Calculated properties

At the r2SCAN+D3(BJ) level, a silicon atom occupying an indium lattice site (Si<sub>In</sub>) (next to 1 In and 3 Se) in trigonal GaIn<sub>3</sub>Se<sub>3</sub>Te (space group P3m1) (16.7% Si doping) (remark: doubtful) shows a net spin moment of the cell of 0.184 μB and a largest spin moment on one atom of 0.056 μB.

According to LDA (VWN), In4GaTe5 (space group R-3m) has a density of states within about 0.4 eV of the Fermi level of 0.458 states/eV per atom.

According to GGA-PBE, the (010) surface of Pd4Au3Ag2In3 (space group Imm2) (6.3 Å film) (remark: doubtful) has a density of states within about 0.2 eV of the Fermi level of 0.483 states/eV per atom.

At the PW91 level, cubic calcium chromium rhenium oxide (Ca<sub>2</sub>CrReO<sub>6</sub>) (space group Fm-3m) (remark: doubtful) shows a density of states within about 0.4 eV of the Fermi level of 0.220 states/eV per atom, a spin polarisation near the Fermi level of -84.66 % and a largest spin moment on one atom of 2.278 μB.

According to PBE+D4, a neutral tellurium-on-mercury antisite defect (Te<sub>Hg</sub>) (site 2 of 2) in monoclinic Cd<sub>3</sub>Hg<sub>3</sub>SSe<sub>2</sub>Te<sub>3</sub> (space group Cm) (periodic cell with 36 atoms) (remark: doubtful) has a net spin moment of the cell of 0.000 μB.

According to PW91, TaMoN2 (space group P3m1) has a density of states within about 0.4 eV of the Fermi level of 0.323 states/eV per atom.

At the WC level, a rock salt hafnium carbide(110) slab (space group Fm-3m) (film thickness 6.6 Å) shows a work function of 3.34 eV. Experiment gives HfC (Fm-3m) a work function of 3.4 eV.

At the HSE level, a (100) film of HfTiO4 (about 8 Å thick) shows an ionization energy of 7.90 eV.

According to GGA-PBEsol, a lead atom occupying a gallium lattice site (Pb<sub>Ga</sub>) in a sheet of aluminum gallium telluride (AlGaTe<sub>2</sub>) (12.5% Pb doping) has a work function of 4.17 eV.

At the GLLB-SC level, CdI2-type tin diselenide shows a computed band gap of 0.86 eV. In the lab, it shows a band gap of 1.0 eV.

At the GGA-PBEsol level, a neutral nitrogen-site vacancy (V<sub>N</sub>) in wurtzite boron nitride (periodic cell with 36 atoms) shows a largest spin moment on one atom of 0.120 μB.

At the GGA-PBE level, orthorhombic C<sub>7</sub>NSi<sub>8</sub> (space group Fmm2) (near configuration) (remark: doubtful: it includes the strain energy of another functional's geometry) shows an interaction energy of the pair (negative for attraction) of 0.430 eV.

According to SevenNet-l3i5 (machine-learned potential), the (110) surface of B2 TiCo (space group Pm-3m) (10.5 Å film) has a surface energy of 1.40 J/m2.

According to PBE+D3(BJ), a sheet of TiSTe (space group P3m1) (2 layers) has a cleavage energy of 0.57 J/m2.

According to GGA-PBE, a gallium atom occupying a silicon lattice site (Ga<sub>Si</sub>) in monoclinic CGeSi (space group C2/m) (25% Ga doping) (remark: doubtful) has a mean distance from the doped site to its nearest neighbour of 2.050 Å and a change in volume per atom of 0.809 %.

At the MACE-MPA-0 (machine-learned potential) level, NbW2Mo2 (space group Fmmm) shows an energy of formation of -0.04 eV/atom.

At the GGA-PBEsol level, a rhombohedral intermetallic TiRh(11-20) slab (space group R-3m) (film thickness 5.9 Å) shows a surface energy of 1.97 J/m2.

At the PW91 level, Pt (space group Fm-3m) shows a Drude plasma energy (mean over directions) of 8.450 eV and a resistivity times mean free path, ρλ (mean over directions) of 3.609 10⁻¹⁶ Ω m². In the lab, Pt (Fm-3m) shows a plasma energy of 6.6 eV (300 K, infrared Drude fit).

According to HSE06@PBE, a nanosheet of HfS<sub>6</sub>Se<sub>2</sub>Sn<sub>3</sub> has an ionization energy of 6.93 eV.

At the r²SCAN level, trigonal intermetallic Sr<sub>2</sub>CaHg<sub>3</sub> (space group P-3m1) shows a density of states within about 0.4 eV of the Fermi level of 0.603 states/eV per atom.

At the GGA-PBE level, trigonal intermetallic Cu<sub>2</sub>Al<sub>3</sub> (space group P-3m1) shows a lattice constant a of 4.136 Å, a lattice constant c of 5.037 Å, a density of 4.628 g/cm³, a mean distance to the nearest neighbour of 2.475 Å and a shortest distance between two atoms of 2.463 Å. In the lab, Cu2Al3 (P-3m1) shows a = 4.106, c = 5.094 Å (τ3).

At the GGA-PBE level, a titanium atom occupying a tungsten lattice site (Ti<sub>W</sub>) in orthorhombic tungsten digermanide (space group Immm) (biaxial ε<sub>∥</sub> = +0.8% on (100), doping level 1/9) shows a density of states within about 0.4 eV of the Fermi level of 0.328 states/eV per atom.

According to GGA-PBE, monoclinic Pd<sub>2</sub>S<sub>3</sub>Se (space group Pc) (remark: doubtful: it includes the strain energy of another functional's geometry) has an energy of formation of -0.24 eV/atom.

According to HSE, a nanosheet of β-gallium(II) sulfide (space group P6<sub>3</sub>/mmc) (thickness of 2 layers) has a computed band gap of 2.85 eV. Measurements on GaS (beta-GaS, hexagonal layered, P63/mmc) find a band gap of 2.44 eV (few layers, 10.3 nm, spectroscopic imaging ellipsometry).

According to MACE-MPA-0 (machine-learned potential), a neutral O vacancy (site 2 of 6) in Hf3ZrO8 (space group Pmm2) (24-atom cell, from the pure elements) has a defect formation energy of 5.92 eV.

At the PBE0@PBE level, triclinic indium aluminum gallium nitride (In<sub>2</sub>Al<sub>3</sub>GaN<sub>6</sub>) (space group P1) shows a computed band gap of 3.84 eV.

According to PBE+D3(BJ), monoclinic Bi<sub>2</sub>S<sub>3</sub>Sc<sub>2</sub>Te<sub>3</sub> (space group Cm) has a hole mass (harmonic mean over directions) of 0.493 m_e.

According to GGA-PBE, a neutral Te interstitial in Cd2TeS (space group P-4m2) (32-atom cell, from the pure elements) has a defect formation energy of 1.34 eV.

At the RPBE level, Bi substituting for Te in a sheet of HfSTe (25% Bi) shows a density of states within about 0.4 eV of the Fermi level of 0.312 states/eV per atom.

According to GGA-PBE, an oxygen atom occupying a chlorine lattice site (O<sub>Cl</sub>) (next to 2 Cr) in tetragonal thallium chromium manganese chloride (Tl<sub>2</sub>CrMnCl<sub>6</sub>) (space group P4/mmm) (16.7% O doping) has a lattice constant c of 10.29 Å, a mean distance from the doped site to its 2 nearest neighbours of 2.190 Å and a change in volume per atom of -9.659 %.

According to rev-vdW-DF2, a sheet of α-GeSe (space group Pnma) (3 layers) has an ionization energy of 4.71 eV. In experiments on GeSe (orthorhombic (GeS-type, Pnma)), the ionisation energy is 5.47 eV (photoemission).

According to MACE-MPA-0+D3(BJ) (machine-learned potential), cubic titanium nickel silicide (TiNiSi) (space group F-43m) has a lowest optical phonon at the zone centre (negative if imaginary) of 257.1 cm⁻¹.